DFT-HSE06 run on La2Ni3PdAu3 (space group Cm) finished: theoretical band gap = 0.00 eV
DFT-r2SCAN run on LaAuSn (space group F-43m) finished: theoretical band gap = 0.26 eV
HSE06+D3 run on MoSSe (space group Pnnm), two-dimensional crystal, 1-layer-thick film finished: theoretical band gap = 2.17 eV [observed: MoSSe (P3m1): optical gap = 1.68 eV (film, 1 layer, photoluminescence)]
HLE16 run on (010)-oriented Cs2BaCd2Se4 surface (space group C2/m), slab thickness = 8.9 Å finished: theoretical band gap = 2.04 eV
HSEsol run on (110)-oriented Ti3W2Zn surface (space group P4/mmm), slab thickness = 6.7 Å finished: theoretical band gap = 0.00 eV
DFT-HSE06 run on (100)-oriented nickel selenite surface (space group Pnma), slab thickness = 11.7 Å (remark: not the ground state) finished: theoretical band gap = 3.47 eV
M06 run on Pb4CdTe2Se3 (space group Cm) finished: theoretical band gap = 1.43 eV
DFT-PBEsol run on (100)-oriented YIrSi3 surface (space group I4mm), slab thickness = 6.2 Å finished: theoretical band gap = 0.00 eV
DFT-HSE06 run on (11-20)-oriented Al4PAsSb2 surface (space group P3m1), slab thickness = 6.2 Å finished: theoretical band gap = 1.25 eV
DFT-HSE06 run on LaNbPO (space group P4/nmm), (100) surface, 12.0 Å film finished: theoretical band gap = 0.00 eV
r²SCAN+rVV10 run on Sn2PtS6 (space group C2/m) finished: theoretical band gap = 1.51 eV
DFT (LDA) run on MgCuS2 (space group P3m1) finished: theoretical band gap = 0.00 eV
DFT-HSE06 run on NbGaF6 (space group Fm-3m) finished: theoretical band gap = 4.10 eV
DFT-PBEsol run on CaNi2Ga2 (space group P4/nmm), (100) surface, 8.2 Å film finished: theoretical band gap = 0.00 eV
r²SCANh run on Li2MgCd3Sc2Te8 (space group C2) finished: theoretical band gap = 2.62 eV
DFT-HSE06 run on (100)-oriented Sr2Au2Al surface (space group Fdd2), slab thickness = 8.1 Å finished: theoretical band gap = 0.00 eV
DFT-PBEsol run on NiAu5, slab model of the (100) surface, ~13 Å thick ({100} of the parent tetragonal lattice), outermost Au replaced by Cu finished: theoretical band gap = 0.00 eV
DFT-HSE06 run on (100)-oriented Sn4PSe3 surface (space group I4/mmm), slab thickness = 14.5 Å finished: theoretical band gap = 0.00 eV
WC run on La4PdNi (space group P4/mcc) finished: theoretical band gap = 0.00 eV
DFT-HSE06 run on MoPd8 (space group I4/mmm) finished: theoretical band gap = 0.00 eV
DFT-HSE06 run on HfCoGe2 (space group P4/nmm), (101) surface, 10.4 Å film finished: theoretical band gap = 0.00 eV
DFT-PBEsol run on (10-10)-oriented HfNiGe surface (space group P63mc), slab thickness = 3.5 Å finished: theoretical band gap = 0.00 eV
r²SCAN+rVV10 run on (100)-oriented lead diselenide surface (space group I4/mcm), slab thickness = 9.6 Å finished: theoretical band gap = 0.00 eV
HSE12s run on (010)-oriented ScBi3O6 surface (space group P21/c), slab thickness = 9.2 Å finished: theoretical band gap = 3.28 eV
DFT-PBEsol run on (010)-oriented V3C surface (space group Pnma), slab thickness = 16.4 Å finished: theoretical band gap = 0.00 eV
SOGGA run on (010)-oriented V11Cr surface (space group Cmmm), slab thickness = 6.3 Å finished: theoretical band gap = 0.00 eV
DFT-HSE06 run on SrPtAl2 (space group R-3m) finished: theoretical band gap = 0.00 eV
HSEsol run on TiNb5 (space group Cmmm) finished: theoretical band gap = 0.00 eV
HSE06+D3 run on SrMg2I6 (space group C2/m), two-dimensional crystal, 2L finished: theoretical band gap = 4.51 eV
DFT-PBEsol run on V2SnPtS7Te (space group Cm) finished: theoretical band gap = 0.00 eV
DFT-HSE06 run on (101)-oriented TaNb2Mo3 surface (space group P4/mmm), slab thickness = 9.1 Å finished: theoretical band gap = 0.00 eV
BEEF-vdW run on (111)-oriented Nb2Ru6B surface (space group Fm-3m), slab thickness = 18.2 Å finished: theoretical band gap = 0.00 eV